First-principles data

We ran HSE06 on ScCo2Ag [P4/mmm] and found that its net magnetic moment is 0.5 μB per atom.
We ran TASK on MnFr$_2$I$_2$Cl$_4$ [No. 139] (+1% (001) biaxial strain, out-of-plane dimension fixed) and found that its net magnetic moment is 0.3 μB per atom.
We ran LDA+SOC on Co2Si [P-62m] and found that its net magnetic moment is 0.5 μB per atom.
When V$_3$Hf$_3$C$_5$N [No. 123] is calculated with HSE06 (remark: doubtful), the net magnetic moment is 0.3 μB per atom.
We ran MS1 on L21 SnCo$_2$Sc and found that its net magnetic moment is 0.4 μB per atom. In experiments on it, the saturation moment per atom is 0.255 μB (at 4.2 or 5 K).
When FeVF$_6$ [No. 148] is calculated with HSE06, the net magnetic moment is 0.4 μB per atom.
We ran PBEsol on FrOsF6 [R-3m] and found that its net magnetic moment is 0.4 μB per atom.
We ran r²SCAN on La2Co2PbSi [P4mm] and found that its net magnetic moment is 0.5 μB per atom.
We ran r²SCAN on ordered VGe$_{0.25}$Sn$_{0.75}$ [No. 215] (remark: not the ground state) and found that its net magnetic moment is 1.4 μB per atom.
We ran rSCAN on Fe$_3$Cd$_2$Si [No. 166] and found that its net magnetic moment is 1.2 μB per atom.
When OsFeSrO$_6$ [No. 149] is calculated with r²SCAN, the net magnetic moment is 0.2 μB per atom.
We ran r2SCAN+D3(BJ) on VLa$_2$CdO$_6$ [No. 148] and found that its net magnetic moment is 0.1 μB per atom.
When MnKF$_2$Cl$_2$ [No. 123] is calculated with r2SCAN+rVV10, the net magnetic moment is 0.7 μB per atom.
When epsilon-Fe$_3$N is calculated with rMS-RPBEl, the net magnetic moment is 1.7 μB per atom. In the lab, Fe3N (P6322) shows a saturation moment per atom of 1.49 μB (ε, 298 K).
We ran PBEsol on Fe$_2$Sr$_2$OS$_2$F$_2$ [No. 139] and found that its net magnetic moment is 0.8 μB per atom.
When Mn$_2$ScSi$_2$ [No. 139] is calculated with r²SCAN, the net magnetic moment is 0.9 μB per atom.
We ran PBEsol on RuFe$_3$Sc$_4$ [No. 229] and found that its net magnetic moment is 0.3 μB per atom.
When NiFe$_2$W [No. 123] (7.5 GPa) is calculated with TASK, the net magnetic moment is 0.5 μB per atom.
When MgVO3 [Cmcm] (+0.8% biaxial strain in the (100) plane) is calculated with PBEsol, the net magnetic moment is 0.2 μB per atom.
We ran SCAN on full-Heusler Co$_2$TiGe (+2% (110) biaxial strain, out-of-plane dimension fixed) and found that its net magnetic moment is 0.5 μB per atom. Measurements on unstrained Co2TiGe (Fm-3m) find a saturation moment per atom of 0.4975 μB (polycrystal, 2 K, SQUID-VSM saturation magnetization).
We ran LAK on Ga$_2$FeS$_4$ [No. 111] (remark: not the ground state) and found that its net magnetic moment is 0.6 μB per atom.
We ran r²SCAN on tetragonal Sc2CrAuC [P4/mmm, #123] (pressurized to 4 GPa) and found that its net magnetic moment is 0.5 μB per atom.
We ran r2SCAN+D3(BJ) on Au$_3$CuF$_8$ [No. 12] and found that its net magnetic moment is 0.0 μB per atom.
When ZnMn$_3$C [No. 221] is calculated with MS-B86bl, the net magnetic moment is 1.9 μB per atom. In the lab, it shows a saturation moment per atom of 0.942 μB (cubic perovskite, ferromagnetic cubic phase, extrapolated from 231 K).
We ran PBEsol on Al$_5$Ti [No. 182] and found that its net magnetic moment is 0.1 μB per atom.
When MnPdLaGe$_2$ [No. 119] is calculated with LDA, the net magnetic moment is 0.6 μB per atom.
We ran WC on LaTi2InC [P4/mmm] (on the lattice of LaTi2AlC) and found that its net magnetic moment is 0.1 μB per atom.
We ran optB86b-vdW on VCdInBr$_6$ [No. 149] and found that its net magnetic moment is 0.2 μB per atom.
When NiCuH$_3$ [No. 221] (lattice parameters set to LiNiH$_3$ values) is calculated with PBEsol, the net magnetic moment is 0.0 μB per atom.
When Fe$_2$TaZr [No. 123] is calculated with LDA (VWN), the net magnetic moment is 0.2 μB per atom.
We ran r²SCAN on Au$_3$Ti$_2$ [No. 12] and found that its net magnetic moment is 0.4 μB per atom.
We ran optB88-vdW on CoLu$_6$O$_{12}$ [No. 148] and found that its net magnetic moment is 0.2 μB per atom.